First-principles data

Compound	Space group	System	Theory	Remark	Calculated E_gap [eV]	observed
monoclinic Ag2HgGeSSe3	#8	(001) biaxial strain, ε_∥ = +1%, ε_⊥ = 0	DFT (PBEsol)	-	0.00	-
orthorhombic HfGe	#63	-	hybrid DFT (HSE06)	-	0.00	HfGe (Pnma): band gap 0 eV (metallic, no gap)
orthorhombic strontium stannate (SrSnO3)	#74	shear strain of +2.25% between the [001] and [100] directions	DFT (r2SCAN)	-	2.56	SrSnO3 (Pnma): optical gap 3.88 eV (298 K, direct allowed transition, undoped, UV-visible absorption)
orthorhombic CdAsP	#24	-	hybrid DFT (HSE06)	-	1.15	-
tetragonal Mg3IrAu2	#123	-	rMS-RPBEl	-	0.00	-
monoclinic Al4SeS3	#8	-	rVV10	-	1.33	-
tetragonal lithium peroxide (LiO)	#136	-1.6% uniaxial strain parallel to [100]	hybrid DFT (HSE06)	-	5.54	unstrained LiO (P63/mmc): optical gap 3.0 eV (powder, 295 K, UV/Vis diffuse reflectance)
Be2Zn4Se2Te3S	Cm	-	DFT (r2SCAN)	-	1.67	-
tetragonal gallium vanadate (GaVO4)	#82	-	DFT (r2SCAN)	-	3.78	-
Mg2AlGa3O8	R-3m	-	hybrid DFT (HSE06)	-	5.38	-
Ag4O3	I41/amd	-	HISS	-	0.00	-
tetragonal Pt5Ni	#123	-	DFT (r2SCAN)	-	0.00	-
rhombohedral Nb2AuC	#166	-	WC	-	0.00	-
Ruddlesden–Popper Sr3Ti2O7	-	-1.6% (001) biaxial strain	DFT-LDA	-	1.97	unstrained Sr3Ti2O7 (I4/mmm): band gap 3.44 eV (powder, 295 K, diffuse reflectance)
orthorhombic IrPtAl2	#47	-	mBEEF	-	0.00	-
D022 NbPd3	#139	-	r2SCAN-L	-	0.00	-
tetragonal CsRbTe	#129	+3% (001) biaxial strain	hybrid DFT (HSE06)	-	2.52	-
tetragonal Pt4Pb	#87	-	hybrid DFT (HSE06)	-	0.00	-
trigonal LaLu2NO2	#164	-	r2SCAN+SOC	-	0.00	-
orthorhombic TaNbTiN3	#38	-	hybrid DFT (HSE06)	-	0.00	-
KNaLiVTe4	I-4	-	DFT (r2SCAN)	-	0.65	-
monoclinic Mg2NbO3	#12	using the Mg2VO3 cell parameters	hybrid DFT (HSE06)	doubtful: a missing or small moment may come from starting with too little spin, or none	0.00	-
cubic MgSc3N	#221	-	hybrid DFT (HSE06)	-	0.00	-
monoclinic In3GaSe3S	#8	P = 2 GPa	DFT-LDA	-	0.39	-